Computed values

Calculations on TaWMo2S8 in Cm (-3.6% biaxial strain in the (100) plane, other dimensions held) with r2SCAN+D3(BJ) yield an electronic density of states near the Fermi level (within about 0.4 eV) of 0.276 states/eV per atom, an E_strained − E_unstrained of 46.38 meV per atom and an average in-plane normal stress (+ tensile, − compressive) of -12.01 GPa.

With MACE-MPA-0 (machine-learned potential), we obtain for Co3Ge2Te2 in R-3m (remark: doubtful: it relaxed to a cell whose proportions differ from the given one's by over 8%) a lowest zone-center optical phonon frequency (negative if imaginary) of -107.2 cm^-1.

Calculations on Pd2Zn3 in P-3m1 with LDA (remark: doubtful: it includes the strain energy of another functional's geometry) yield an E_f of -0.28 eV per atom.

With PBEsol, we obtain for Ta4FeP in P4/mcc (-2.4% biaxial strain in the (001) plane) an electronic density of states near the Fermi level (within about 0.4 eV) of 0.836 states/eV per atom, an E_strained − E_unstrained of 24.60 meV per atom and an average in-plane normal stress (+ tensile, − compressive) of -10.52 GPa.

With PBEsol, we obtain for LiBSe2 in I-42d a Debye temperature from elastic wave velocities of 329.9 K.

With r²SCAN, we obtain for Pb7S3Se3Te in R3m (-2% biaxial strain parallel to (0001)) an E_strained − E_unstrained of 5.855 meV per atom and an average in-plane normal stress (+ tensile, − compressive) of -1.612 GPa.

With PBEsol, we obtain for GdKTe2 in R-3m (uniaxial strain ε = +1.5% along [1-100]) a volume of 35.1 Å3/atom. In experiments on unstrained GdKTe2 (R-3m), the volume is 35.66 Å³/atom (diffraction).

Calculations on Ir3Fe in Pm-3m (uniaxial strain ε = +1.6% along [001]) with PBEsol yield a density of 19.50 g/cm3, a mean distance to the closest neighbouring atom of 2.652 Å, a shortest Fe–neighbor distance in the first coordination shell of 2.652 Å, a longest Fe–neighbour distance in the first coordination sphere of 2.680 Å and a mean transverse normal strain of -0.491 %. As measured, unstrained Ir3Fe (chengdeite, Pm-3m) has a density of 19.3 g/cm³ (X-ray density).

Calculations on octafluoronaphthalene (C10F8) (uniaxial strain ε = +0.8% along [010]) with PET-OMat-S+D3(BJ) (machine-learned potential) yield a volume of 13.1 Å3/atom. When unstrained C10F8 (P21/c) is measured, the volume is 11.76 Å³/atom (100 K, diffraction).

Calculations on hexagonal Al4SiC4 with r²SCAN yield a volume of 11.2 Å3/atom. Measurements on it find a volume of 11.20 Å³/atom (298 K, diffraction).

With BLYP, we obtain for CsBaP in F-43m a volume of 45.3 Å3/atom.

With HISS, we obtain for AlB4NP4 in R3m an electronic density of states near the Fermi level (within about 0.2 eV) of 0.071 states/eV per atom.

Calculations on Al4NiMoRu2 in P4mm with r²SCAN yield a density of 7.210 g/cm3, a mean distance to the closest neighbouring atom of 2.542 Å, a lattice parameter a of 2.953 Å, a cell length c of 12.27 Å and an avg. NN distance at the Mo site (14 neighbors) of 2.882 Å.

With WC, we obtain for ordered Sn0.5Ge0.5AuP2 in I-42m an electronic density of states near the Fermi level (within about 0.2 eV) of 0.378 states/eV per atom.

Calculations on Al3Ni4MgCa2 in P-4m2 (uniaxial strain ε = +0.8% along [001]) with PBEsol yield an E_strained − E_unstrained of 0.272 meV per atom and a stress along the uniaxial loading direction (positive for tension) of 0.421 GPa.

Calculations on GeOTe in P21/m with r2SCAN+rVV10 yield an electronic density of states near the Fermi level (within about 0.2 eV) of 0.299 states/eV per atom.